Computed values

AsSb3Se3Te3 (space group Cm), at 4 GPa | PBE+D3(BJ) | calculated band gap: 0.00 eV
alpha-quartz silica, (0001) biaxial strain, ε = +2% | GW (G0W0@PBE) | calculated band gap: 8.73 eV; vs experiment: unstrained SiO2 (quartz, P3121): band gap = 9.0 eV (approximate)
SbBN2 (space group R32), at 12 GPa | HSE06 hybrid DFT | calculated band gap: 0.40 eV
SnCdO2 (space group P4mm), constrained to the SnZnO2 lattice | HSE06@PBE | calculated band gap: 0.99 eV
MgCd3O4 (space group Cm) | HSE06 hybrid DFT | calculated band gap: 1.66 eV
ordered CuGa0.5Al0.5O2 (space group Pnnm), (001) biaxial strain, ε = -4.5% | HSEsol | calculated band gap: 3.40 eV; vs experiment: unstrained CuGa0.5Al0.5O2 (alloy, R-3m): band gap = 2.84 eV (optical absorption)
Al2B2N3As (space group Pmm2), at 2 GPa | HSE06@PBE | calculated band gap: 1.62 eV
bismuth sulfide (Bi2S3) (space group R-3m), (0001) biaxial strain, ε_∥ = +1.5%, ε_⊥ = 0 | GW (G0W0@PBE) | calculated band gap: 1.11 eV; vs experiment: unstrained Bi2S3 (phase not stated): band gap = 1.3 eV (direct, approximate)
CePdGa6 (space group P4/mmm), (100) biaxial strain, ε_∥ = -3%, ε_⊥ = 0 | r2SCAN meta-GGA | calculated band gap: 0.00 eV
ordered Zr0.5Hf0.5Cl3 (space group P-31m) | optB88-vdW | calculated band gap: 0.00 eV
Co3Ni2Si10 (space group Immm), (001) biaxial strain, ε = +2% | GGA-PBEsol | calculated band gap: 0.00 eV
ZnCdGa4O8 (space group F-43m), -1.5% biaxial strain in the (001) plane | HSE06@PBE | calculated band gap: 3.63 eV